Q: What does PBEsol on HSE06 bands with spin–orbit coupling give for 2H-tin disulfide (-3% biaxial strain in the (0001) plane)?
A: The electron mobility at 300 K (mean over directions) is 75.61 cm²/(V s), the electron mobility at 300 K (in the strained plane, on average) is 85.01 cm²/(V s), the electron mobility at 300 K (normal to the strained plane) is 56.83 cm²/(V s), the hole mobility at 300 K (mean over directions) is 36.17 cm²/(V s), the hole mobility at 300 K (in the strained plane, on average) is 48.55 cm²/(V s) and the hole mobility at 300 K (normal to the strained plane) is 11.43 cm²/(V s).
As measured, unstrained SnS2 (P-3m1) has an electron mobility of 50 cm²/(V s) (single crystal).

Task: estimate the EAM (force field) result for Al₅WTi₂ (space group P4/mmm).
Answer: shear modulus (Hill average) 25.92 GPa, Young's modulus (Hill average) 71.02 GPa, elastic constant C11 123.8 GPa, elastic constant C12 92.53 GPa, elastic constant C13 77.42 GPa and elastic constant C33 96.84 GPa

Task: estimate the PBEsol result for ordered Si₀.₇₅Ge₀.₂₅O₂ (space group Immm).
Answer: calculated band gap 3.80 eV

Task: estimate the PBE result for w-aluminum nitride (at 3 GPa).
Answer: hole mass (harmonic mean over directions) 0.665 m_e

Q: What does r²SCAN give for hexagonal close-packed magnesium (+1.5% biaxial strain in the (0001) plane)?
A: The phonon-limited resistivity at 300 K is 4.4 μΩ cm.
When unstrained Mg (P63/mmc) is measured, the resistivity is 4.4 μΩ cm (293 K).

Q: What does PBEsol give for rock-salt SrO (space group Fm-3m) (-3% biaxial strain in the (001) plane, other dimensions held)?
A: The calculated smallest direct gap is 3.072 eV.
In the lab, unstrained SrO (NaCl structure, Fm-3m) shows a smallest direct gap of 5.79 eV (2 K, at X).

Q: What does PBEsol give for Ba3SrTe4 (space group Pm-3m)?
A: The volume is 40.6 Å³ per atom.

Q: What does PBEsol give for CsCl-type RuZr?
A: The volume is 16.9 Å³ per atom.
Experimentally, it has a volume of 17.21 Å³/atom (diffraction).

Q: What does LDA give for AlBPSb (space group P3m1) (+1.6% uniaxial strain along [0001])?
A: The calculated smallest direct gap is 1.232 eV.

Task: estimate the r²SCAN result for Hf (hafnium) (space group Fm3̄m).
Answer: phonon-limited resistivity at 300 K 30.2 μΩ cm
Experimentally, Hf (α hcp, P63/mmc) has a resistivity of 30 μΩ cm.

Task: estimate the PBE+D4 result for In (indium) (space group I4/mmm) (+0.5% biaxial strain in the (110) plane).
Answer: volume 26.3 Å³ per atom
As measured, unstrained In (I4/mmm) has a volume of 25.49 Å³/atom (diffraction).

Q: What does PET-OMAD-S (machine-learned potential) give for B₂NAs (space group P4̄m2)?
A: The bulk modulus is 196 GPa.